When ordered W0.5Mo0.5N [P-3m1] is calculated with PBE, the a is 2.857 Å, the cell length c is 5.751 Å, the ρ is 12.57 g/cc, the average nearest-neighbor distance is 2.185 Å, the shortest Mo nearest-neighbour distance is 2.194 Å and the longest Mo–neighbour distance in the first coordination sphere is 2.194 Å.
We ran LDA on wurtzite CdSe (at 6 GPa) and found that its a is 4.130 Å, its cell length c is 6.774 Å, its ρ is 6.353 g/cc, its average nearest-neighbor distance is 2.532 Å, its shortest Se nearest-neighbour distance is 2.532 Å and its longest Se–neighbour distance in the first coordination sphere is 2.534 Å. As measured, CdSe (P63mc) at ambient pressure has a = 6.05 Å. As measured, CdSe (hexagonal, P63mc) at ambient pressure has a density of 5.67 g/cm³.
We ran PBE on AlAs3Ga2 [Imm2] (-0.8% uniaxial strain along [010]) and found that its a is 4.067 Å, its unit-cell edge length b is 12.09 Å, its cell length c is 5.756 Å, its ρ is 4.592 g/cc, its average nearest-neighbor distance is 2.478 Å and its shortest Ga nearest-neighbour distance is 2.481 Å.
We ran PBEsol on HfNTi [Cmmm] (+2.4% uniaxial strain along [001]) and found that its a is 6.924 Å, its unit-cell edge length b is 7.432 Å, its cell length c is 3.194 Å, its ρ is 9.712 g/cc, its average nearest-neighbor distance is 2.116 Å and its shortest Ti nearest-neighbour distance is 2.084 Å.
When WMoSSe3 [P3m1] (-1.5% biaxial strain in the (0001) plane) is calculated with PBE+D3(BJ), the a is 3.197 Å, the cell length c is 12.68 Å, the ρ is 8.124 g/cc, the average nearest-neighbor distance is 2.481 Å, the shortest W nearest-neighbour distance is 2.409 Å and the longest W–neighbour distance in the first coordination sphere is 2.529 Å.
When Ga2InPSb2 [Imm2] (+2.4% uniaxial strain along [100]) is calculated with PBEsol, the a is 4.347 Å, the unit-cell edge length b is 4.279 Å, the cell length c is 17.89 Å, the ρ is 5.278 g/cc, the average nearest-neighbor distance is 2.572 Å and the shortest In nearest-neighbour distance is 2.577 Å.
When Ag4CrO4 [Cmcm] is calculated with PBE+U, the a is 9.694 Å, the unit-cell edge length b is 8.448 Å and the cell length c is 6.572 Å.
We ran PBEsol on ZrPt6Si6 [P6/mmm] (at 10 GPa) and found that its a is 5.351 Å, its cell length c is 7.661 Å, its ρ is 12.50 g/cc, its average nearest-neighbor distance is 2.458 Å and its average of the 2 shortest interatomic distances from the Zr site is 2.645 Å.
When Tl3NbS2Se2 [Fmm2] (-2.4% biaxial strain in the (001) plane) is calculated with PBEsol, the a is 10.21 Å, the unit-cell edge length b is 10.97 Å, the cell length c is 7.844 Å, the ρ is 7.020 g/cc, the average nearest-neighbor distance is 2.582 Å and the shortest Tl nearest-neighbour distance is 3.002 Å.
We ran PBEsol on ordered Ta0.5Nb0.5O2 [Cmmm] (at 9 GPa) and found that its a is 6.902 Å, its unit-cell edge length b is 6.912 Å, its cell length c is 2.844 Å, its ρ is 8.269 g/cc, its average nearest-neighbor distance is 1.987 Å and its shortest O nearest-neighbour distance is 1.976 Å.
When Al6NiPt2Ru3 [Cmmm] is calculated with r2SCAN, the a is 4.271 Å, the unit-cell edge length b is 12.83 Å, the cell length c is 5.847 Å, the ρ is 9.474 g/cc and the average nearest-neighbor distance is 2.553 Å.
When C2SiW [P3m1] (+0.75% biaxial strain in the (0001) plane) is calculated with PBEsol, the a is 3.113 Å, the cell length c is 5.567 Å, the ρ is 8.387 g/cc, the average nearest-neighbor distance is 1.937 Å, the shortest C nearest-neighbour distance is 1.888 Å and the longest C–neighbour distance in the first coordination sphere is 2.097 Å.
When CoCrO4 [Cmcm] is calculated with PBEsol, the a is 5.393 Å, the unit-cell edge length b is 7.918 Å, the cell length c is 5.852 Å, the ρ is 4.649 g/cc and the average nearest-neighbor distance is 1.709 Å. In the lab, it shows a = 5.524, b = 8.308 Å (powder, X-ray diffraction, on the paper's own axes). In the lab, CoCrO4 (phase not stated) shows a density of 4 g/cm³ (298 K).
When PdPt3Sn4Ti4 [P-43m] is calculated with r2SCAN, the a is 6.189 Å, the ρ is 9.512 g/cc, the average nearest-neighbor distance is 2.664 Å, the shortest Ti nearest-neighbour distance is 2.672 Å and the longest Ti–neighbour distance in the first coordination sphere is 2.704 Å.
When η-Hf3N2 (+1% uniaxial strain along [0001]) is calculated with PBE, the a is 3.211 Å, the cell length c is 23.57 Å, the ρ is 13.34 g/cc, the average nearest-neighbor distance is 2.275 Å, the shortest N nearest-neighbour distance is 2.262 Å and the longest N–neighbour distance in the first coordination sphere is 2.295 Å. In experiments on unstrained Hf3N2 (ε, R-3m), a = 3.206, c = 23.26 Å (X-ray powder diffraction).
When Ge6MgNi6 [P6/mmm] is calculated with PBE, the a is 5.084 Å and the cell length c is 7.890 Å.
When Ba3O9Ti2Zr [P4mm] (+0.75% biaxial strain in the (001) plane) is calculated with PBEsol, the a is 4.084 Å, the cell length c is 12.04 Å, the ρ is 6.146 g/cc, the average nearest-neighbor distance is 2.160 Å, the shortest O nearest-neighbour distance is 1.915 Å and the longest O–neighbour distance in the first coordination sphere is 2.113 Å.
We ran PBE on ordered W0.75Mo0.25O3 [Pmm2] (+1.2% uniaxial strain along [010]) and found that its a is 5.317 Å, its unit-cell edge length b is 10.83 Å, its cell length c is 4.006 Å, its ρ is 6.044 g/cc, its average nearest-neighbor distance is 1.835 Å and its shortest O nearest-neighbour distance is 1.718 Å.
When Hf2NbO6 [P-3m1] is calculated with r2SCAN, the a is 3.537 Å, the cell length c is 8.742 Å, the ρ is 9.574 g/cc, the average nearest-neighbor distance is 2.168 Å, the shortest O nearest-neighbour distance is 2.163 Å and the longest O–neighbour distance in the first coordination sphere is 2.509 Å.
We ran PBEsol on C4Mo2TaW [P-6m2] (+3% uniaxial strain along [1-100]) and found that its a is 3.663 Å, its cell length c is 8.572 Å, its ρ is 10.37 g/cc, its average nearest-neighbor distance is 2.081 Å, its shortest Mo nearest-neighbour distance is 2.080 Å and its longest Mo–neighbour distance in the first coordination sphere is 2.163 Å.
When Ga4SbP3As2 [Cm] (+2% biaxial strain in the (001) plane) is calculated with PBEsol, the a is 13.00 Å, the unit-cell edge length b is 4.028 Å, the cell length c is 10.29 Å, the ρ is 4.611 g/cc, the average nearest-neighbor distance is 2.420 Å and the shortest Ga nearest-neighbour distance is 2.363 Å.
When HfTiSiGe [Pmm2] is calculated with PBE, the a is 3.810 Å, the unit-cell edge length b is 7.506 Å, the cell length c is 4.756 Å, the ρ is 7.987 g/cc, the average nearest-neighbor distance is 2.645 Å and the shortest Hf nearest-neighbour distance is 2.742 Å.
When Na2WO4 [Fd-3m] is calculated with PBEsol, the a is 9.110 Å, the ρ is 5.163 g/cc, the average nearest-neighbor distance is 1.959 Å, the shortest W nearest-neighbour distance is 1.787 Å and the longest W–neighbour distance in the first coordination sphere is 1.787 Å. Experimentally, it has a = 9.13 Å (spinel, 298 K).
We ran PBE on TaW [Amm2] and found that its a is 4.626 Å, its unit-cell edge length b is 3.228 Å, its cell length c is 13.72 Å, its ρ is 17.74 g/cc, its average nearest-neighbor distance is 2.761 Å and its shortest Ta nearest-neighbour distance is 2.752 Å.
We ran PBE on Pr2Ni7P4 [Pmn21] and found that its a is 3.768 Å, its unit-cell edge length b is 9.259 Å and its cell length c is 10.48 Å. Measurements on it find a = 3.773, b = 9.239, c = 10.434 Å (diffraction, on the paper's own axes).
When Sr2TiRuS6 [I4/m] is calculated with PBE, the a is 6.141 Å, the cell length c is 10.86 Å, the ρ is 4.191 g/cc and the average nearest-neighbor distance is 2.522 Å.
When CaF6Pt [R-3] is calculated with PBE (remark: doubtful), the a is 5.542 Å. In the lab, it shows a = 5.25, c = 14.78 Å (LiSbF6 type, powder).
We ran PBE on Al2CCr3Ni [Fd-3m] and found that its a is 10.84 Å.
When Cu2MgSnTe4 [I-4] is calculated with PBEsol, the a is 6.161 Å, the cell length c is 12.32 Å, the ρ is 5.542 g/cc, the average nearest-neighbor distance is 2.609 Å, the shortest Sn nearest-neighbour distance is 2.809 Å and the longest Sn–neighbour distance in the first coordination sphere is 2.809 Å.
When MoO3S6W2 [Cmmm] is calculated with PBEsol, the a is 9.110 Å, the unit-cell edge length b is 15.79 Å, the cell length c is 3.771 Å, the ρ is 4.310 g/cc and the average nearest-neighbor distance is 2.113 Å.
When AlO6Y3 [Cm] (at 4 GPa) is calculated with PBE, the a is 13.22 Å, the unit-cell edge length b is 3.435 Å, the cell length c is 6.091 Å, the ρ is 4.682 g/cc, the average nearest-neighbor distance is 2.011 Å and the average Y-site bond length (first coordination sphere) is 2.253 Å.
We ran PBE on ordered Sn0.5Ge0.2Si0.3 [R3m] (-1.5% uniaxial strain along [0001]) and found that its a is 4.338 Å, its cell length c is 52.60 Å, its ρ is 4.783 g/cc, its average nearest-neighbor distance is 2.550 Å, its shortest Sn nearest-neighbour distance is 2.638 Å and its longest Sn–neighbour distance in the first coordination sphere is 2.854 Å.